Calculated properties

## Li₅HfP₃ in C2/c, no. 15, (001) in-plane biaxial strain of -1.6%
PBE results
calculated smallest direct gap: 1.183 eV

## Hf₃Se₅Te, nanosheet
HSE06@PBE results
calculated smallest direct gap: 2.182 eV

## cubic BaZrO₃, -1.2% strain applied along the [111] axis
GLLB-SC results
calculated smallest direct gap: 6.250 eV
experiment: unstrained BaZrO3 (cubic perovskite, Pm-3m): smallest direct gap = 5.3 eV (Γ-Γ)

## ZrSiO₄ in P-3m1, no. 164
PBE results
calculated smallest direct gap: 3.979 eV

## ScTaO₄ in C2/c, no. 15
HSE06+D3(BJ) results
calculated smallest direct gap: 5.526 eV

## GeBiSb3Te7 in P3m1, -1.2% biaxial strain in the (0001) plane
LDA results
calculated smallest direct gap: 0.246 eV

## anti-Ruddlesden-Popper Ca₄Sb₂O in I4/mmm, no. 139
PBE0@PBE results
calculated smallest direct gap: 2.683 eV

## LaAgO₂ in P6₃/mmc, no. 194, P = 10 GPa
HSE06@PBE results
calculated smallest direct gap: 4.272 eV

## AlSb in F-43m, no. 216, (001) in-plane biaxial strain of -1.5%
LDA results
calculated smallest direct gap: 1.579 eV
experiment: unstrained AlSb (zincblende, F-43m): smallest direct gap = 2.3 eV (295 K, critical point E0, electroreflectance)

## PbSO₄ in Pmn2₁, no. 31
rSCAN results
calculated smallest direct gap: 4.513 eV

## 2H-WSSe in P63mc, -1% biaxial strain in the (0001) plane
HSE06@PBE results
calculated smallest direct gap: 2.296 eV
experiment: WSSe (alloy, P63/mmc): optical gap = 1.77 eV (1 layer, micro-photoluminescence peak)

## HfPtS4 in P2/m
LDA results
calculated smallest direct gap: 0.698 eV

## Ga2O3 in R-3, +2.4% uniaxial strain along [0001]
PBE0@PBE results
calculated smallest direct gap: 5.237 eV
experiment: unstrained Ga2O3 (β, C2/m): smallest direct gap = 4.9 eV (ARPES)

## defect chalcopyrite ZnGa₂Se₄ in I-4, no. 82, (001) in-plane biaxial strain of -2%
PBEsol results
calculated smallest direct gap: 1.418 eV
experiment: unstrained ZnGa2Se4 (defect chalcopyrite, I-4): band gap = 2.2 eV (298 K, approximate)

## Hg₃SeTe₂ in P3m1, no. 156, -3.6% strain applied along the [0001] axis
HSE06 results
calculated smallest direct gap: 0.156 eV

## Ag₂GaAlO₄ in C2/m, no. 12, P = 5 GPa
HSE06@PBE results
calculated smallest direct gap: 2.888 eV